Calculated properties

| Crystal | Space group | System | Functional | Remark | Result | measured |
|---|---|---|---|---|---|---|
| galena (PbS) | Fm-3m | neutral Pb vacancy, 32-atom cell, Pb-rich | MACE-MPA-0 (machine-learned potential) | - | formation enthalpy 1.9 eV | - |
| β-Y$_{2}$Si$_{2}$O$_{7}$ | - | - | PBE | - | formation enthalpy -3.2 eV atom⁻¹ | - |
| Nb$_{2}$AsP | Imm2 | (010) surface, 6.8 Å thick film | optB88-vdW | - | DOS within ~0.2 eV of E$_{F}$ 0.646 states/eV per atom | - |
| TiMoSe$_{4}$ | P$\bar{6}$m2 | arsenic incorporated on the selenium sublattice (next to 3 Mo), 25% As-doped | PBE+D3(BJ) | - | a 3.378 angstrom; unit cell dimension c 12.15 angstrom; average distance from the dopant site to its 3 nearest neighbors 2.530 angstrom; relative change in mean atomic volume -1.415 % | - |
| Ti$_{2}$VC$_{2}$N | I4mm | - | PBEsol | - | a 2.968 angstrom; unit cell dimension c 12.69 angstrom; mass density 5.490 g/cm^3; mean nearest-neighbour distance 2.086 angstrom; separation of the closest pair of atoms 2.060 angstrom | - |
| r-BN | - | two-dimensional crystal, 3 monolayers | HSE06 | - | theoretical lowest direct bandgap 5.815 eV | BN (hexagonal (h-BN), P63/mmc): smallest direct gap = 6.45 eV (film, doped, 300 K, photocurrent excitation spectroscopy) |
| Al$_{2}$O$_{3}$ | R3m | silicon incorporated on the aluminum sublattice (6-fold site), 1 of 14 replaced | r2SCAN | - | a 3.010 angstrom; unit cell dimension c 17.48 angstrom; average distance from the dopant site to its 6 nearest neighbors 1.886 angstrom; relative change in mean atomic volume 1.302 % | - |
| Hf$_{3}$Mo$_{2}$WN$_{6}$ | P$\bar{6}$2m | - | PBE | - | DOS within ~0.4 eV of E$_{F}$ 0.481 states/eV per atom | - |
| Ti2CoCu | P21/m | (010) surface, 9.0 Å film | LDA | - | WF 4.0 eV | - |
| Mg$_{2}$HfTiO$_{6}$ | P4/mmm | - | RPBE | - | theoretical energy band gap 1.2 eV | - |
| ZrSiC2 | P3m1 | Bi substituting for Si (site 3 of 3), 1 in 9 | PBEsol | doubtful: it includes the strain energy of another functional's geometry | ΔE$_{sub}$ 3.2 eV | - |
| Be2Si2As3P | Pm | Sb substituting for Si (next to 2 As and 2 P), 1 in 8 | rSCAN | - | DOS within ~0.4 eV of E$_{F}$ 0.087 states/eV per atom | - |